compound	symmetry	case	functional	result	lab value
LaBi2O4Cl	P4/mmm	-	HSE	formation enthalpy -2.01 eV/atom	-
Na3PaO4(001) surface	I4/mmm	-	r²SCAN	γ_surf 0.79 J m⁻²	-
anti-CdI2-type dititanium monoxide	-	-	r²SCAN+D4, with independent particles	film k at 193 nm 1.54; film n at 193 nm 0.85	-
monoclinic silver monoxide	-	-	r²SCAN	V/N 13.5 Å^3/atom	volume = 13.25 Å³/atom (diffraction)
NaIrIn5	P4/mmm	-	Meep, on r²SCAN	ER of the wire-grid polarizer (WGP) at 193 nm 7.7 dB; WGP transmittance at 193 nm 25 %	-
monoclinic Cr3Se4	-	-	r²SCAN	width of the photon-energy range with indefinite permittivity 0.00 eV; chroma √(a*² + b*²) 4; L* 59; a* (+ red, − green) 3; b* -3; minimum plasma energy over polarizations 1.39 eV	-
K2Ni3Se4	Fddd	-	perturbation theory (r²SCAN)	ε_∞ (AMSET input) 7.7	-
BaAuZn2Ge	I4mm	-	r²SCAN	rigidity modulus 31 GPa; elastic modulus 79 GPa	-
AgBiP2Se6	R-3	carriers: electrons	HSE	minimum vertical separation between the two lowest conduction bands near the CBM (HSE06, up to 5 eV) 0.14 eV	-
CoSn(BO3)2	R-3	-	r²SCAN+U	phonon mean free path at 50% cumulative lattice thermal conductivity at 300 K (BTE, r2SCAN+U) 56.3 nm; four-phonon scattering fraction for heat-carrying modes at 300 K from the Boltzmann transport equation with r2SCAN+U 3.9 %	-
Ba5Zn6	Cmmm	-	r²SCAN+rVV10	rigidity modulus 7 GPa; elastic modulus 18 GPa	-
HgGa4As4S	I-4	-	G0W0 with spin-orbit coupling	computed band-gap energy 0.91 eV	-